SnSi3 (P2/m) was studied in HSE06@PBE, where its computed smallest direct gap equals 0.781 eV. Within HSE06@PBE, ordered Cd0.5Zn0.5S (P3m1) (under uniaxial strain of +2% in the [0001] direction) is found to have a computed band gap of 2.31 eV. Within GGA-PBE, ordered CsSnBr1.5I1.5 (Pmmm) (+1.5% biaxial strain parallel to (001)) is found to have a computed smallest direct gap of 0.571 eV. In experiments on unstrained CsSnBr1.5I1.5 (alloy, Pm-3m), the band gap is 1.56 eV (diffuse reflectance). YScV2O6 (P-3m1) (spins ferromagnetic) was studied in GGA-PBE, where its formation energy equals -2.86 eV per atom. the Ba-Hf-Ni-Al compound BaHfNi4Al6 (P6/mmm) (under uniaxial strain of -3% in the [1-100] direction) was studied in revPBE, where its computed band gap equals 0.00 eV. alpha-AlLiO2 was studied in HSE06@PBE, where its computed smallest direct gap equals 8.103 eV. CuAu-type InCuSe2 (-1% biaxial strain parallel to (001)) was studied in r²SCAN (remark: without LO-TO splitting), where its highest zone-center phonon equals 212 cm⁻¹. In the lab, unstrained InCuSe2 (I-42d) shows a highest zone-centre phonon of 212 cm⁻¹ (unpolarised far-infrared reflectivity). Within GGA-PBE, Ge2Sb2Te5 (Cm) is found to have a volume of 32.2 Å³ per atom.